{"formula": "rubidium iron rhodium fluoride RbFeRhF₆", "sg": "#74", "xc": "PBE+U", "net spin moment [Bohr magnetons per atom]": 0.00}
{"formula": "MoSi2-type Au2Al", "sg": "I4/mmm", "xc": "rVV10", "remark": "doubtful: it includes the strain energy of another functional's geometry", "E_form [eV/atom]": -0.25, "experiment": "Au2Al (γ): formation enthalpy = -104.7 kJ/mol, or -0.3617 eV/atom"}
{"formula": "copper manganese gallium telluride Cu₂MnGaTe₄", "sg": "#82", "xc": "r²SCAN", "D(E) averaged from about 0.2 eV below to about 0.2 eV above EF [states/eV per atom]": 0.300, "DOS spin polarization near EF [%]": 94.72, "maximum site-projected spin moment [μB]": 4.063}
{"formula": "KLaSiS₄", "sg": "#11", "case": "-1% uniaxial strain along [100]", "xc": "HSE06@PBE", "theoretical band gap [eV]": 3.84}
{"formula": "manganese iridium palladium boride Mn₅Ir₄Pd₁₁B", "sg": "#123", "xc": "GGA-PBE", "volume [A^3/atom]": 14.6}
{"formula": "GeSe₂", "sg": "#164", "xc": "optB88-vdW", "softest optical mode frequency at q = 0 (negative if unstable) [cm-1]": 105.3}
{"formula": "Th", "sg": "Im-3m", "xc": "DFT-LDA", "theoretical band gap [eV]": 0.00, "experiment": "Th (phase not stated): band gap = 0 eV (a metal, no gap)"}
{"formula": "cadmium zinc oxide CdZn₂O₃", "sg": "#8", "case": "+0.75% uniaxial strain along [100]", "xc": "PET-OMat-S (machine-learned potential)", "volume [A^3/atom]": 13.8}
{"formula": "ordered In₀.₁₂₅Ga₀.₁₂₅Al₀.₇₅N", "sg": "#12", "xc": "GGA-PBEsol", "theoretical band gap [eV]": 2.37}
{"formula": "CsGeI₃", "sg": "#160", "xc": "HSEsol", "theoretical lowest direct bandgap [eV]": 0.652, "experiment": "band gap = 1.51 eV (20 K, band-edge photoluminescence peak)"}
{"formula": "Zr3W3Al2C4", "sg": "P-3m1", "xc": "GGA-PBE", "volume [A^3/atom]": 13.8}
{"formula": "indium niobium oxide InNbO₄", "sg": "#115", "xc": "DFT-LDA", "remark": "doubtful", "average electron effective mass [m₀]": 0.68}
{"formula": "Al5AsSb4", "sg": "R3m", "xc": "WC", "volume [A^3/atom]": 28.3}
{"formula": "ordered W₀.₅Mo₀.₅Te₂", "case": "2D slab", "xc": "r²SCAN", "electron work function [eV]": 4.66}
{"formula": "Y₂Al₃B₃N₈", "sg": "#6", "xc": "DFT-LDA", "remark": "doubtful: it includes the strain energy of another functional's geometry", "E_form [eV/atom]": -1.27}
{"formula": "ordered Sn₀.₅Si₀.₅O₂", "sg": "#65", "xc": "rigid-ion Morse (force field)", "Voigt–Reuss–Hill shear modulus [GPa]": 118.2, "polycrystalline Young's modulus (Hill) [GPa]": 307.8}